DFT results

With DD-r²SCANH with spin-orbit coupling, we obtain for perovskite HfSrS3 (Pnma) a calculated E_gap of 2.46 eV. Calculations on ordered Hf0.5Ti0.5O2 (Pnc2) with r2SCAN meta-GGA yield a density of 7.13 g/cc, an energy above the lowest-energy combination of other phases of 26 meV per atom and an energy of cohesion of 7.27 eV/atom. Experiment gives Hf0.5Ti0.5O2 (Pbcn) a density of 7.21 g/cm³. With r2SCAN meta-GGA, we obtain for VScAg2S4 (Pmma) a density of 4.27 g/cc, an energy above the lowest-energy combination of other phases of 32 meV per atom and an energy of cohesion of 4.37 eV/atom. With an optimally tuned hybrid (PBE-based), we obtain for dolomite-type SrMgC2O6 a tuned SR EXX fraction of 36.6 % and a spatial spread of the Wannier orbital on which the hybrid functional is tuned of 1.57 Å². Calculations on Cr4O11 (P1) with r2SCAN meta-GGA yield a ΔE_f of -1.73 eV/atom. With optB86b-vdW, we obtain for Na2SiBr6 (Fm-3m) a magnetic moment per atom of 0.00 μB per atom. Calculations on UFeCoSi2 (P4/nmm) (no spin) with r2SCAN meta-GGA yield a ΔE_f of -0.41 eV/atom. With r2SCAN meta-GGA, we obtain for the (210) surface of La3InB (Pm-3m) an E_surf of 0.85 J m⁻². Calculations on WFeBa2O6 double perovskite (Fm-3m) (double counting: following, kelvin: 600) with PBEsol+DMFT at 600 K, paramagnetic yield a DMFT-calculated electronic gap of the paramagnet of 1.2 eV, a largest long-lived local moment along one axis in paramagnetic DMFT of 3.8 μB and a maximum instantaneous local moment along a single axis (DMFT) of 3.86 μB. With r²SCAN+D4, we obtain for Cu2Sb2Si2O11 (C2/m) (remark: the magnetic order is undecided) a maximum local magnetic moment of 0.69 μB, a saturation magnetic polarisation J_s of 0.09 T and an energy gain of the FM state over the most stable alternative spin configuration of 0.0 meV per magnetic atom. Calculations on BeSm2SrO5 (Pna21) with HSE06 hybrid DFT yield an atomic volume of 12.2 A^3/atom. Calculations on CsMgNbO4 (F-43m) with r²SCAN+rVV10 yield a density of 3.22 g/cc, an energy above the lowest-energy combination of other phases of 95 meV per atom and an energy of cohesion of 5.72 eV/atom. With HSE06 hybrid DFT, we obtain for Mg2NCl (R-3m) a calculated E_gap of 3.67 eV. Calculations on Tl8K2Se5 (C2) with r²SCAN+rVV10 yield a density of 7.49 g/cc and an energy of cohesion of 2.87 eV/atom. Calculations on Cs2GeI6 (Fm-3m) with r2SCAN meta-GGA yield a density of 4.63 g/cc, an energy above the lowest-energy combination of other phases of 49 meV per atom and an energy of cohesion of 2.34 eV/atom. Calculations on rhombohedral TiF3 with r2SCAN meta-GGA yield a ΔE_f of -3.65 eV/atom. In experiments on it, the formation enthalpy is -335.2 kcal/mol (298 K). Calculations on KPO2F2 (Pnma) with PBE0 yield an atomic volume of 16.5 A^3/atom. Experiment gives KPO2F2 (Pnma) a volume of 15.87 Å³/atom (diffraction). With r2SCAN meta-GGA, we obtain for Heusler Pd2TiAl (Fm-3m) a ΔE_f of -0.78 eV/atom. With r2SCAN meta-GGA, we obtain for MoGdBaO4 (Cmcm) an atomic volume of 14.5 A^3/atom. Calculations on CePO4 (I-42m) with r²SCAN+U (remark: the magnetic order is undecided) yield a maximum local magnetic moment of 0.96 μB, a saturation magnetic polarisation J_s of 0.15 T and an energy gain of the FM state over the most stable alternative spin configuration of 0.0 meV per magnetic atom. With r2SCAN meta-GGA, we obtain for L12 Co3V a shear modulus of 114 GPa and a Young's modulus E of 293 GPa. With r²SCAN+U, we obtain for Cr3O8 (P-3) (remark: the magnetic order is undecided) a maximum local magnetic moment of 1.68 μB, a saturation magnetic polarisation J_s of 0.15 T and an energy gain of the FM state over the most stable alternative spin configuration of 0.0 meV per magnetic atom. Calculations on NiVO6H6 (R3) with r²SCAN+U+rVV10 yield a ΔE_f of -1.38 eV/atom. With HSE06 hybrid DFT, we obtain for TcWNa2O6 (C2/m) an atomic volume of 11.3 A^3/atom. Calculations on NbFeCl6 (C2) (element: Nb) with PBEsol+U+V (U and V by linear response) yield a largest atomic magnetic moment from PBEsol+U+V of 3.57 μB. With HSE06 hybrid DFT, we obtain for LiBO2 (Cmc21) an atomic volume of 9.6 A^3/atom. As measured, LiBO2 (P21/c) has a volume of 9.26 Å³/atom (diffraction). With r2SCAN meta-GGA, we obtain for PbBaF6 (R-3m) an electronic dielectric permittivity ε_el (r2SCAN meta-GGA) of 2.50. Calculations on WNa4O5 (C2/m) with DFT (PBE) yield a ΔE_f of -1.97 eV/atom. With DFT (PBE), we obtain for Ni3Tl2S4 (Fddd) a ΔE_f of -0.40 eV/atom. Calculations on In2MgS4 (R-3m) with HSE06 hybrid DFT yield a ΔE_f of -0.95 eV/atom. Calculations on PtSi2As2 (P21) with r²SCAN+rVV10 yield a ΔE_f of -0.41 eV/atom. With DFT (PBE), we obtain for CoMg2 (I4/mcm) a magnetic moment per atom of 0.34 μB per atom.